Calculated properties

With PET-OMat-S (machine-learned potential), we obtain for Ga3PAsSb (P3m1) an elastic constant C44 of 31.09 GPa, a Poisson's ratio (Hill average) of 0.245, a Vickers hardness (empirical estimate) of 5.103 GPa, a longitudinal speed of sound in a polycrystal of 4.532 km/s, a transverse speed of sound in a polycrystal of 2.634 km/s and an elastic Debye temperature of 298.3 K.

With PET-OMat-S (machine-learned potential), we obtain for Ni2HgSe3 (P-3m1) a lowest optical phonon at the zone centre (negative if imaginary) of 49.89 cm⁻¹.

Calculations on lead(II) sulfide (PbS) (Cmcm) with rev-vdW-DF2 yield a volume of 26 Å³/atom. In experiments on PbS (Fm-3m), the volume is 25.98 Å³/atom (200 K, diffraction).

Calculations on a freestanding sheet of HfTaSe4 (uniaxial ΔL/L0 = +1% along the in-plane direction orthogonal to a shortest lattice vector) with PBE yield a lattice constant a of 3.611 Å, a lattice constant b of 6.354 Å, a mean distance to the nearest neighbour of 2.633 Å, a height between the outermost atoms of 3.243 Å, a shortest distance from Ta to its first shell of neighbours of 2.625 Å and a longest distance from Ta to its first shell of neighbours of 2.628 Å.

With PBEsol, we obtain for NaLi2Sc3N3Cl3 (Cm) ((010) plane strained biaxially by +1.2%) a calculated band gap of 3.4 eV.

Calculations on NbPt3S6Se2 (P2/m) (at 8 GPa) with r²SCAN+rVV10 (remark: doubtful) yield a density of states within about 0.4 eV of the Fermi level of 0.334 states/eV per atom.

Calculations on LiCaP (P-62m) with PBEsol yield an elastic constant C13 of 28.50 GPa, an elastic constant C33 of 127.4 GPa and an elastic constant C44 of 51.63 GPa.

Calculations on a sheet of CuF2 with HSEsol yield a calculated band gap of 4.7 eV.

Calculations on InGa2N2Sb (Imm2) with MACE-MPA-0 (machine-learned potential) yield a volume of 17 Å³/atom.

With LDA, we obtain for Th2N2Se (I4/mmm) (remark: doubtful) a mean electron effective mass of 0.62 m_e.

With HSE06@PBE, we obtain for Ba3HfZr2O9 (Cmmm) (in the unit cell of Pb3HfZr2O9) a calculated smallest direct gap of 5.371 eV.

With PBE, we obtain for β-tridymite SiO2 (P63/mmc) (+2.25% shear strain between [0001] and [1-100]) (remark: doubtful) a hole mass (harmonic mean over directions) of 1.501 m_e.

Calculations on SiGe7 (P3m1) with PET-OMAD-S (machine-learned potential) (remark: without LO-TO splitting) yield a highest zone-center phonon frequency of 379 cm-1.

Calculations on CaMg4Ta (P-6m2) with MACE-MPA-0 (machine-learned potential) yield a bulk modulus of 37 GPa.

Calculations on a freestanding sheet of MoSSe (+3% equibiaxial in-plane strain) with HSE06@PBE yield a calculated band gap of 1.4 eV.

Calculations on Si3C2Ge (Cm) ((001) plane strained biaxially by +1.5%) with r2SCAN yield a longest distance from Si to its first shell of neighbours of 2.009 Å and a strain normal to the (001) plane of -0.994 %.

With LDA, we obtain for Nb8C3N5 (Amm2) (+2.25% uniaxial strain along [010]) a density of states within about 0.4 eV of the Fermi level of 0.430 states/eV per atom.

With LDA, we obtain for GeBiInTe4 (I-4m2) (remark: doubtful) a density of states within about 0.2 eV of the Fermi level of 0.318 states/eV per atom.

With MACE-MPA-0 (machine-learned potential), we obtain for Cr2ZrTiN4 (Pmm2) a volume of 10 Å³/atom.

Calculations on TiVSi4 (Amm2) with rSCAN yield a density of states within about 0.2 eV of the Fermi level of 0.440 states/eV per atom.

Calculations on nickel disilicide (NiSi2) (Fm-3m) (pressure: 12 GPa) with GFN1-xTB (tight binding) yield a volume of 14 Å³/atom. When NiSi2 (Fm-3m) at ambient pressure is measured, the volume is 13.17 Å³/atom (diffraction).

With PBE, we obtain for WTaCAl (R3m) an elastic constant C44 of -4.87 GPa.

With vdW-DF-cx, we obtain for MgSnO3 (R32) (remark: doubtful) a hole mass (harmonic mean over directions) of 2.181 m_e.

With PBE, we obtain for Sr2ZrTiO6 (Pmm2) (in the unit cell of Ba2ZrTiO6) a mean distance to the nearest neighbour of 2.104 Å and a mean distance from the Sr site to its 12 nearest neighbours of 2.949 Å.

With SevenNet-0 (machine-learned potential), we obtain for SrCaSn2O6 (P4/mmm) a volume of 14 Å³/atom.

Calculations on Li2BiNbO6 (R-3) (in the unit cell of Li2TaNbO6) with PBE yield a calculated smallest direct gap of 2.093 eV.

Calculations on BaFCl (F-43m) (on the lattice of SrFCl) with PBE yield a lowest optical phonon at the zone centre (negative if imaginary) of 157.1 cm⁻¹.

Calculations on TaZrTi2N4 (C2/m) with PBEsol yield a density of states within about 0.2 eV of the Fermi level of 0.404 states/eV per atom.

With EAM (force field), we obtain for TiTaW (Imma) (-3.6% uniaxial strain along [001], other dimensions held) an energy relative to the unstrained cell of 19.99 meV/atom and a uniaxial stress, positive in tension of -9.974 GPa.

Calculations on TaNb2P3 (Immm) with revPBE yield a density of states within about 0.2 eV of the Fermi level of 0.660 states/eV per atom.

With PBE, we obtain for FeNiGe2O6 (R-3) (remark: not the ground state; doubtful) a density of states within about 0.2 eV of the Fermi level of 0.525 states/eV per atom and a spin polarisation near the Fermi level of -99.99 %.

Calculations on Li2ZnSnS4 (I-4) with r2SCAN yield a density of 3.183 g/cm³, a mean distance to the nearest neighbour of 2.370 Å, a lattice constant a of 5.628 Å, a lattice constant c of 10.74 Å and a mean distance from the Li site to its 4 nearest neighbours of 2.430 Å. As measured, Li2ZnSnS4 (phase not stated) has a density of 3.173 g/cm³ (calculated from X-ray cell).